B6O (R-3m): calculated and measured properties

### Lattice constant a
| source | value | notes |
|---|---|---|
| DFT-PBE | 5.391 Å | calculated |
| MS2 | 5.355 Å | calculated |
| DFT-r2SCAN | 5.377 Å | calculated |
| DFT-HSE06 | 5.358 Å | calculated |
| SCAN | 5.361 Å | calculated |
| AM05 | 5.367 Å | calculated |
| vdW-DF3-opt2 | 5.377 Å | calculated |
| PBE0 | 5.358 Å | calculated |
| PBE+D3 | 5.363 Å | calculated |
| optB86b-vdW | 5.389 Å | calculated |
| optB88-vdW | 5.39 Å | calculated |
| DFT (LDA) | 5.325 Å | calculated |
| DFT-PBEsol | 5.37 Å | calculated |
| HSEsol | 5.34 Å | calculated |
| expt. | 5.367 Å | - |
| expt. | 5.386 Å | diffraction |